Ni2InSbO6 (R3): theory against experiment

Curie-Weiss temperature
- calculated, r²SCAN+U: -88 K
- measured: -184 K (from the magnetic susceptibility, on a powder)

Highest zone-center phonon (calculated without LO-TO splitting)
- calculated, r²SCAN+U: 689 cm⁻¹
- calculated, DFT (r2SCAN): 680.5 cm⁻¹
- calculated, CHGNet 0.3.0 (machine-learned potential): 575.2 cm⁻¹
- calculated, DFT-PBEsol: 621.6 cm⁻¹
- measured: 702 cm⁻¹ (single crystal, 300 K, polarized Raman scattering)

Lattice constant c
- calculated, PBE+U: 14.21 Å
- calculated, DFT-PBEsol: 13.98 Å
- measured: 14.017 Å (trigonal corundum-related Ni3TeO6 type, 295 K, hexagonal setting, X-ray powder diffraction)